r²SCAN run on CaMg₂AsSb [P3m1], neutral native magnesium interstitial, 45-atom cell finished: calculated largest gap near E_F = 0.788 eV, calculated gap between the highest occupied and lowest unoccupied levels = 0.197 eV
HSE run on Sc3AlN4 [Pmmn], Ti substituting for Sc (site 1 of 3), 16.7% Ti finished: calculated largest gap near E_F = 0.800 eV, calculated gap between the highest occupied and lowest unoccupied levels = 0.000 eV
HSE run on ilmenite lithium niobate, niobium-site barium, 1 in 8 (remark: doubtful) finished: calculated largest gap near E_F = 2.693 eV [experimental value: undoped LiNbO3 (R3c): band gap 4.0 eV (approximate value)]
r2SCAN+D3(BJ)-ATM run on CrVO4-type aluminum phosphate, phosphorus-site arsenic, 1 in 8 finished: calculated largest gap near E_F = 5.556 eV, calculated gap between the highest occupied and lowest unoccupied levels = 5.556 eV [experimental value: undoped AlPO4 (phase not stated): optical gap 8.1 eV]
GGA-PBEsol run on alpha-PbO2-type tin dioxide, tin-site tungsten, 1 in 8 (remark: doubtful: the cell isn't fully relaxed) finished: calculated largest gap near E_F = 1.493 eV, calculated gap between the highest occupied and lowest unoccupied levels = 0.000 eV [experimental value: SnO2 (Pbcn): band gap 3.74 eV (film, optical transmission)]
HSE run on ordered In₀.₅Al₀.₅As₀.₅Sb₀.₅ [P3m1], indium-site tin (next to 1 As and 3 Sb), 1 in 8 finished: calculated largest gap near E_F = 0.479 eV, calculated gap between the highest occupied and lowest unoccupied levels = 0.000 eV
HSE run on Ca₂SnS₄ [Pbam] finished: calculated largest gap near E_F = 1.715 eV, calculated gap between the highest occupied and lowest unoccupied levels = 1.715 eV [experimental value: Ca2SnS4 (orthorhombic): band gap 2.32 eV]
HSE run on zircon scandium vanadate, scandium-site lithium, 1 in 6 finished: calculated largest gap near E_F = 3.134 eV, calculated gap between the highest occupied and lowest unoccupied levels = 0.385 eV, largest single-site spin moment (m_max) = 0.430 μB [experimental value: undoped ScVO4 (I41/amd): optical gap 3.49 eV (77 K, lowest band of the luminescence excitation spectrum)]
LDA run on Ga₂AlB₃As₆ [Cm] finished: calculated largest gap near E_F = 0.429 eV, calculated gap between the highest occupied and lowest unoccupied levels = 0.429 eV
HSE run on ordered In₀.₁₂₅Al₀.₁₂₅Ga₀.₇₅Sb [Fmm2], far pair finished: calculated largest gap near E_F = 0.781 eV, calculated gap between the highest occupied and lowest unoccupied levels = 0.781 eV, pair association energy (negative favors association) = 0.000 eV
HSE run on B₅N₄P [Imm2], nitrogen-site carbon (site 2 of 2), 1 in 20 finished: calculated largest gap near E_F = 0.862 eV, calculated gap between the highest occupied and lowest unoccupied levels = 0.000 eV
r²SCAN run on ordered In₀.₂₅Ga₀.₇₅P₀.₂₅As₀.₇₅ [Pmm2], neutral vacant phosphorus site, 32-atom cell finished: calculated largest gap near E_F = 0.457 eV, calculated gap between the highest occupied and lowest unoccupied levels = 0.000 eV